formula, symmetry, system, functional, remark, result, measured
V5P4Br4, Cm, -, MACE-MPA-0 (machine-learned potential), -, volume 19.9 Å³/atom, -
Zn2AlPtEu, Imm2, -, r2SCAN, -, density of states at the Fermi level 0.631 states/eV per atom; spin polarisation near the Fermi level 24.79 %; largest spin moment on one atom 6.731 μB, -
Cd3Pd, Pm-3m, -, PBE, -, volume 19.3 Å³/atom, -
Ti2ZrBa3O9, Pmm2, -, PBE, -, volume 14.0 Å³/atom, -
BaBSiH, P3m1, -, PET-OMat-S (machine-learned potential), without LO-TO splitting, top optical phonon 2028 cm-1, -
CdPbS2, I4/mcm, -, PBE, -, energy of formation -0.44 eV/atom, -
natisite-type lithium vanadyl silicate, -, -, r2SCAN, -, largest spin moment on one atom 1.010 μB, "ordered moment 0.63 μB (for V, 1.44 K, neutron powder diffraction)"
CrPtSe2, P-3m1, -, MACE-MPA-0 (machine-learned potential), without LO-TO splitting, top optical phonon 176 cm-1, -
ordered Hf0.25Ti0.75O2, Cm, -, GFN1-xTB (tight binding), doubtful, mean electron mass 2.10 m_e, -
carbon, -, two-dimensional structure, PBE, without LO-TO splitting, top optical phonon 1570 cm-1, -
Mn3OF5, P-1, "under biaxial strain of +4.5% in the (001) plane, other dimensions fixed", CHGNet 0.3.0 (machine-learned potential), not the ground state, "energy relative to the unstrained cell 20.23 meV/atom; mean in-plane stress, positive in tension 4.884 GPa", -
LiBiZr2O6, P4/mmm, -, PBE, -, density 5.823 g/cm³; mean distance to the nearest neighbour 2.225 Å; lattice constant a 4.112 Å; lattice constant c 8.335 Å; mean distance from the Li site to its 12 nearest neighbours 3.046 Å, -
KFe2F5, C2/c, -, PBE+U, -, volume 15.9 Å³/atom, -
hafnium(IV) selenide, -, two-dimensional structure, PBE, -, ionization energy 5.58 eV, -
Zn2STe, P3m1, -, HSE06+D3(BJ), -, calculated smallest direct gap 1.231 eV, -
InGaAl2S6, Cm, -, LDA, -, calculated smallest direct gap 2.155 eV, -